Crystal  Space group  System  Functional  Remark  Result  expt.
V5Mo4  I4/mmm  neutral Mo-on-V antisite (next to 4 Mo and 4 V), 27-atom cell  OFR2  -  DOS within ~0.4 eV of EF 0.894 states/eV per atom  -
Nb3Au2  No. 139  Bi-on-Nb substitution (next to 5 Au and 9 Nb), 1 in 15  DFT-HSE06  -  DOS within ~0.4 eV of EF 0.492 states/eV per atom  -
Sn2Ge5  P1  -  DFT (LDA)  -  DOS within ~0.4 eV of EF 0.068 states/eV per atom  -
CoIrSi4  No. 123  -  DFT-r2SCAN  -  DOS within ~0.4 eV of EF 0.285 states/eV per atom  -
1T-PtSe2  P-3m1  Y substituting for Pt, 1 in 9  DFT-r2SCAN  -  DOS within ~0.4 eV of EF 0.230 states/eV per atom  -
BaCaLa2Rh  No. 10  Sr-on-Ca substitution, 1 in 6  r²SCAN+D3(BJ)-ATM  -  DOS within ~0.4 eV of EF 0.974 states/eV per atom  -
CrCoIr2  No. 123  -  BLYP  doubtful  DOS within ~0.4 eV of EF 1.048 states/eV per atom; near-EF spin polarization 37.63 %; highest spin moment of any atom 1.747 μB  -
spinel Mg2VO4  -  Ta-on-Mg substitution, 1 in 8  LDA+U  -  DOS within ~0.4 eV of EF 0.114 states/eV per atom; near-EF spin polarization 100 %; total spin moment per cell 7 μB; highest spin moment of any atom 1.840 μB  -
La2Au3Zn4Ga  P-4m2  Al substituting for Zn (site 1 of 3), 1 in 16  DFT-HSE06  -  DOS within ~0.4 eV of EF 0.513 states/eV per atom  -
Ti5N2  No. 2  neutral Ti vacancy (site 1 of 3), 28-atom cell  MS-PBEl  -  DOS within ~0.4 eV of EF 0.767 states/eV per atom  -
Cu3Si  Pmmn  -  DFT-HSE06  -  DOS within ~0.4 eV of EF 0.215 states/eV per atom  -
Ti2Se3  No. 11  neutral Se vacancy (3-fold site), 30-atom cell  DFT-PBEsol  -  DOS within ~0.4 eV of EF 0.806 states/eV per atom  -
Pt2NiAl3  No. 115  -  OFR2  -  DOS within ~0.4 eV of EF 0.503 states/eV per atom  -
B1 PuS  -  N-on-S substitution, 1 in 16  DFT-r2SCAN  -  DOS within ~0.4 eV of EF 1.143 states/eV per atom; near-EF spin polarization 77.05 %; total spin moment per cell 89.44 μB; highest spin moment of any atom 4.994 μB  -
HfNb3O8  No. 166  -  HISS  -  DOS within ~0.4 eV of EF 0.391 states/eV per atom  -
MgYCu  C2/m  Sn substituting for Mg, 1 in 12  AM05  -  DOS within ~0.4 eV of EF 0.755 states/eV per atom  -
CaAu6Ga2  P-31m  neutral Ca-on-Ga antisite, 27-atom cell  DFT-PBEsol  -  DOS within ~0.4 eV of EF 0.347 states/eV per atom  -
Sn6GeSi5  No. 6  neutral Si on the Sn site (site 5 of 6), 24-atom cell  DFT-HSE06  -  DOS within ~0.4 eV of EF 0.024 states/eV per atom  -
NbRh  P4/mmm  -  N12  -  DOS within ~0.4 eV of EF 0.909 states/eV per atom  -
mitrofanovite Pt3Te4  No. 166  Ti-on-Pt substitution (next to 6 Te), 1 in 12  DFT-PBEsol  -  DOS within ~0.4 eV of EF 0.441 states/eV per atom; near-EF spin polarization 4.70 %; total spin moment per cell 0.303 μB; highest spin moment of any atom 0.267 μB  -
Hf2TiCu4Si4  No. 71  -  DFT (LDA)  -  DOS within ~0.4 eV of EF 0.443 states/eV per atom  -
Ti6PdIn  No. 200  -  DFT-PBEsol  -  DOS within ~0.4 eV of EF 1.275 states/eV per atom  -
CaF2-type NiSi2  -  Rh-on-Si substitution, 1 in 32  DFT-r2SCAN  -  DOS within ~0.4 eV of EF 0.232 states/eV per atom  -
BaBi4O6Br2  No. 139  N-on-O substitution (next to 2 Bi), 1 in 12  rVV10  -  DOS within ~0.4 eV of EF 0.232 states/eV per atom  -
IrCo6Pt  No. 47  Au-on-Co substitution (site 3 of 3), 1 in 24  DFT-r2SCAN  -  DOS within ~0.4 eV of EF 0.909 states/eV per atom; near-EF spin polarization -62.22 %; total spin moment per cell 49.34 μB; highest spin moment of any atom 2.106 μB  -
Ti2Pd3  No. 12  Mg-on-Pd substitution (next to 7 Pd and 5 Ti), 1 in 18  HSEsol  -  DOS within ~0.4 eV of EF 0.482 states/eV per atom  -
Sr2Pd4Sn3As  No. 115  Au-on-Pd substitution (site 3 of 3), 1 in 16  DFT-HSE06  -  DOS within ~0.4 eV of EF 0.385 states/eV per atom  -
CsPdF6  No. 166  -  DFT-r2SCAN  -  DOS within ~0.4 eV of EF 0.972 states/eV per atom  -
Mg2LaSi2  No. 139  As-on-Si substitution, 10% As  DFT-HSE06  -  DOS within ~0.4 eV of EF 0.337 states/eV per atom  -
Mg2Au3Ag4  No. 12  -  DFT-r2SCAN  -  DOS within ~0.4 eV of EF 0.259 states/eV per atom  -
Ir5Ge7  No. 107  neutral Ge vacancy (5-fold site), 36-atom cell  DFT-PBEsol  -  DOS within ~0.4 eV of EF 0.369 states/eV per atom  -
Co2TiO4  No. 74  -  DFT-PBEsol  not the ground state; doubtful: the moment doesn't fit the electron count, so bands are partly filled on this k-mesh  DOS within ~0.4 eV of EF 0.712 states/eV per atom; near-EF spin polarization -56.17 %; highest spin moment of any atom 2.498 μB  Co2TiO4 (alloy, Fd-3m): ordered moment = 2.11 μB (for Co, 1.6 K, neutron powder diffraction)